First-principles data

crystal & symmetry & system & functional & remark & result & measured \\
\hline
33R-SiC & R3m & - & GFN1-xTB (tight binding) & - & calculated band gap 2.3 eV & band gap 3.0 eV (33R, 4.2 K) \\
YAlSe3 & R32 & - & MACE-MPA-0+D3(BJ) (machine-learned potential) & - & volume 24 Å³/atom & - \\
Co2 Ge2 Th1 & P4/nmm & spins ferromagnetic & DFT (r2SCAN) & doubtful & net magnetic moment 0.1 μB/atom & - \\
zinc-blende AlP & F-43m & - & DFT (PBEsol) & - & density 2.351 g/cm³; mean distance to the nearest neighbour 2.369 Å; lattice constant a 5.471 Å; shortest distance from Al to another atom 2.369 Å & density 2.4 g/cm³ (cubic, 300 K), a = 5.451 Å (cubic) \\
Ga2AlAs3 & I-4m2 & - & DFT (PBEsol) & - & bulk modulus 70 GPa & - \\
Co5 Ni1 Ti4 & P4/mmm & - & optB88-vdW & - & net magnetic moment 0.0 μB/atom & - \\
Fe1 Ni3 & R-3m & - & DFT (PBEsol) & - & lattice constant a 2.461 Å; lattice constant c 24.18 Å; density 9.111 g/cm³; mean distance to the nearest neighbour 2.461 Å; shortest distance from Fe to its first shell of neighbours 2.461 Å; longest distance from Fe to its first shell of neighbours 2.464 Å & - \\
K3TaO8 & I-42m & +1.5% biaxial strain in the (001) plane, other dimensions held & DFT (PBEsol) & - & mean electron effective mass 1.42 m_e & - \\
ordered Sn0.1Si0.4Ge0.5 & Cm & +2.4% uniaxial strain along [001], other dimensions held & hybrid DFT (HSE06) & - & calculated smallest direct gap 1.187 eV & - \\
HfTa3C2O2 & P3m1 & - & MACE-MPA-0 (machine-learned potential) & - & volume 12 Å³/atom & - \\
In3 Na1 P4 Sr1 & P-43m & +3% biaxial strain in the (001) plane, other dimensions held & DFT (r2SCAN) & - & calculated band gap 0.3 eV & - \\
La3 O6 Y1 & Pm & - & DFT (r2SCAN) & - & volume 16 Å³/atom & - \\
C1 V2 & P-3m1 & +1.5% biaxial strain in the (0001) plane & DFT (r2SCAN) & - & volume 11 Å³/atom & unstrained C1 V2 (Pbcn): volume 10.99 Å³/atom (diffraction) \\
Co5 Fe6 Ni1 & Cmmm & - & DFT (PBE) & - & longest distance from Ni to its first shell of neighbours 2.474 Å & - \\
Cu5 Pd1 Sn6 & P-3m1 & - & PET-OMAD-S (machine-learned potential) & - & lowest optical phonon at the zone centre (negative if imaginary) 47.93 cm⁻¹ & - \\
Nb1 Sc1 Ti6 & P-6m2 & +4.5% shear strain between [1-100] and [0001] & DFT (PBEsol) & - & density of states within about 0.2 eV of the Fermi level 1.129 states/eV per atom; energy relative to the unstrained cell 3.831 meV/atom; shear stress 1.526 GPa & - \\
As1 Cl1 Cu1 In1 & I2_12_12_1 & +3.6% biaxial strain in the (001) plane, other dimensions held & PET-MAD-S 1.6 (machine-learned potential) & - & energy relative to the unstrained cell 18.25 meV/atom; mean in-plane stress, positive in tension 2.723 GPa & - \\
Mo1 Re1 S2 Te2 & Pm & at 8 GPa & r²SCAN+rVV10 & - & calculated band gap 0.0 eV & - \\
ordered Ba0.5Sr0.5TiO3 & P4/mmm & -0.75% biaxial strain in the (001) plane & rigid-ion Morse (force field) & - & volume 12 Å³/atom & - \\
F6 Rb2 Sn1 & P-3m1 & on the lattice of Rb2GeF6 & DFT (PBE) & - & mean distance to the nearest neighbour 2.208 Å; mean distance from the Sn site to its 6 nearest neighbours 2.002 Å & - \\
Br1 I2 Pb1 Rb1 & P4/mmm & at 1 GPa & DFT (PBEsol) & - & change in volume -4.701 % & - \\
Mn1 O3 Si1 & R3c & at 2.5 GPa & DFT (PBEsol) & - & largest spin moment on one atom 4.454 μB & - \\
Au3 Rb1 S2 & C2/m & -2.25% uniaxial strain along [010] & DFT (r2SCAN) & - & longest distance from S to its first shell of neighbours 2.319 Å; mean transverse strain 0.262 % & - \\
Cu1 Mg1 P1 & P-62m & - & DFT (PBE) & - & density 4.413 g/cm³; mean distance to the nearest neighbour 2.496 Å; lattice constant a 6.366 Å; lattice constant c 3.822 Å; mean distance from the Cu site to its 4 nearest neighbours 2.459 Å & - \\